{"compound": "B2DyOs3", "space_group": "No. 191", "method": "r2SCAN", "remark": "4f levels left out", "calculated energy gap [eV]": 0.00}
{"compound": "Ge2HfTe5", "space_group": "No. 63", "method": "r²SCAN+rVV10", "calculated energy gap [eV]": 0.19}
{"compound": "IO3Tl", "space_group": "No. 160", "method": "G0W0 with spin-orbit coupling", "calculated energy gap [eV]": 4.15}
{"compound": "chalcopyrite AgAlS2", "space_group": "I-42d", "system": "start: r²SCAN", "method": "GW (G0W0@r²SCAN)", "calculated energy gap [eV]": 3.44, "observed": "band gap = 3.13 eV (single crystal, room-temperature gap)"}
{"compound": "PbSe2Sn", "space_group": "No. 31", "method": "HSE06", "calculated energy gap [eV]": 1.16}
{"compound": "KScTe2", "space_group": "No. 156", "method": "HSE06", "calculated energy gap [eV]": 1.78}
{"compound": "Mg2OsH6", "space_group": "R-3", "method": "HSE06", "calculated energy gap [eV]": 4.68}
{"compound": "Al2O6U", "space_group": "No. 136", "method": "DD-r²SCANH with spin-orbit coupling", "calculated energy gap [eV]": 3.92}
{"compound": "I2Sr", "space_group": "No. 62", "method": "HSE06", "calculated energy gap [eV]": 4.78}
{"compound": "PdAlSi", "space_group": "F-43m", "method": "PBE", "calculated energy gap [eV]": 0.00}
{"compound": "clinopyroxene O3SiZn", "method": "HSE06", "calculated energy gap [eV]": 5.59}
{"compound": "Bi6K2Mg", "space_group": "No. 164", "method": "r2SCAN", "calculated energy gap [eV]": 0.00}
{"compound": "GeLi2N2", "space_group": "No. 122", "method": "r²SCAN+rVV10", "calculated energy gap [eV]": 3.58}
{"compound": "Cs2PdBr4Cl2", "space_group": "I4/mmm", "method": "r²SCAN+rVV10", "calculated energy gap [eV]": 0.61}
{"compound": "cubic spinel Ga2O4Zn", "method": "HSE06", "calculated energy gap [eV]": 4.40}
{"compound": "AlCuGeTe4", "space_group": "No. 82", "method": "HSE06", "calculated energy gap [eV]": 0.78}